Computed values

Calculations on Y2BC3 (space group Imm2) with r2SCAN+SOC yield a density of states within about 0.4 eV of the Fermi level of 0.242 states/eV per atom.

Calculations on GaAg8 (space group I4/mmm) with SG4 yield a theoretical band gap of 0.00 eV.

Calculations on In4RbI5 (space group I4/m) (+0.75% biaxial strain in the (001) plane) with DFT (LDA) yield a volume of 39.5 Å³/atom.

Calculations on Zn2HgMg2Te5 (space group R3m) with optB88-vdW yield a hole mass (harmonic mean over directions) of 0.184 m_e.

With DFT-HSE06, we obtain for Sc2Ga2AlAs5 (space group I-4m2) an electron effective mass of 0.20 m_e.

Calculations on Mn2EuSb2 (space group P3m1) with DFT-HSE06 yield a volume of 28.5 Å³/atom. When Mn2EuSb2 (P-3m1) is measured, the volume is 27.71 Å³/atom (diffraction).

Calculations on InGa2AlSb4 (space group R3m) with M08-HX yield a theoretical smallest direct gap of 2.854 eV.

With DFT-PBEsol, we obtain for VRuTaN3 (space group P3) (remark: without LO-TO splitting) a highest zone-center phonon of 672 cm-1.

Calculations on wurtzite beryllium telluride (space group P63mc) (+1.5% biaxial strain in the (11-20) plane) with GW (G₀W₀@r2SCAN) yield a theoretical smallest direct gap of 3.874 eV. As measured, unstrained BeTe (zinc blende, F-43m) has a smallest direct gap of 4.1 eV (300 K, optical reflection).

With DFT-r2SCAN, we obtain for HgAg2SiTe4 (space group I-42m) (remark: without LO-TO splitting) a highest zone-center phonon of 344 cm-1.

With DFT-PBEsol, we obtain for KLiZn3O4 (space group Cm) a theoretical band gap of 1.60 eV.

Calculations on InAuTi (space group F-43m) (+2% biaxial strain in the (001) plane) with DFT-r2SCAN yield a theoretical smallest direct gap of 0.770 eV.

With DFT-PBEsol, we obtain for Mg3CdSe2STe (space group Cm) a theoretical smallest direct gap of 1.561 eV.

With PET-OMAD-S (machine-learned potential), we obtain for HgCd2S3 (space group I-4m2) a bulk modulus of 60 GPa.

With PET-MAD-S 1.6 (machine-learned potential), we obtain for A-type yttrium oxide (+1.5% uniaxial strain along [1-100]) an energy relative to the unstrained cell of 0.582 meV/atom and a uniaxial stress, positive in tension of 0.839 GPa.

With r2SCAN+D3(BJ)-ATM, we obtain for Y3PtZn2 (space group P-3m1) a formation energy of -0.72 eV/atom.

With DFT-r2SCAN, we obtain for La2Pt4Zn3Ag (space group C222) a volume of 19.8 Å³/atom.

With PET-MAD-S 1.6 (machine-learned potential), we obtain for Bi2Zn2Sr (space group P-3m1) (remark: without LO-TO splitting) a highest zone-center phonon of 139 cm-1.

Calculations on CdPb4STe4 (space group R-3m) (+0.8% biaxial strain in the (0001) plane) with DFT-PBEsol (remark: without LO-TO splitting) yield a highest zone-center phonon of 183 cm-1.

With DFT-r2SCAN, we obtain for lanthanum diarsenide (space group P21/c) (remark: doubtful: it includes the strain energy of another functional's geometry) a formation energy of -1.24 eV/atom.

Calculations on Zn2PdMo (space group P4/mmm) (on the lattice of NbPdZn2) with DFT-r2SCAN yield a mean distance to the nearest neighbour of 2.673 Å and a mean distance from the Mo site to its 12 nearest neighbours of 2.824 Å.

Calculations on GaNi2Nb (space group Immm) with DFT-PBEsol yield a volume of 12.9 Å³/atom.

With DFT-PBEsol, we obtain for ZnMg4S2SeTe2 (space group Cm) an electron effective mass of 0.19 m_e.

With DFT-PBEsol, we obtain for Cd5ZnSe2Te4 (space group P3m1) (remark: doubtful: the gap is so narrow that the bands may be inverted) a hole mass (harmonic mean over directions) of 0.133 m_e.

Calculations on AuAgBa2As2 (space group P-6m2) with PET-OMat-S (machine-learned potential) yield a volume of 28.4 Å³/atom.

Calculations on SnLiP (space group P63mc) with LAK yield a density of states within about 0.2 eV of the Fermi level of 0.272 states/eV per atom.

Calculations on chalcopyrite FeAgSe2 (space group I-42d) with DFT-HSE06 yield a formation energy of -0.41 eV/atom.

Calculations on NbCoSi (space group P4/nmm) with DFT-HSE06 yield a lowest optical phonon at the zone centre (negative if imaginary) of 155.6 cm⁻¹.

Calculations on AlGaBiAs3 (space group C2221) with DFT-PBEsol yield a volume of 26.5 Å³/atom.

With DFT-PBEsol, we obtain for gallium tantalate (space group C2/m) a static dielectric constant of 13.8.

With EAM (force field), we obtain for Ag3Ti (space group P63/mmc) (-1% biaxial strain in the (0001) plane) an energy relative to the unstrained cell of 2.270 meV/atom and a mean in-plane stress, positive in tension of -2.163 GPa.

Calculations on 8H-silicon carbide (-3% uniaxial strain along [1-100]) with DFT-HSE06 yield a theoretical band gap of 2.26 eV. Measurements on unstrained SiC (8H, P63mc) find a band gap of 2.86 eV (indirect, exciton gap).